First-principles data

- 2H-ZnS: DFT (PBEsol) compression modulus 79 GPa; vs measured: bulk modulus = 76 GPa (single crystal)
- Fe2PtPdSiGe (P4mm), 1 + 1 superlattice: DFT (PBEsol) theoretical density 10.78 g/cm^3, average nearest-neighbour interatomic distance 2.379 Å, cell length a 3.560 Å, length of lattice vector c 6.245 Å, average bond length from Si to its 9 closest atoms 2.462 Å, average bond length from Ge to its 9 closest atoms 2.506 Å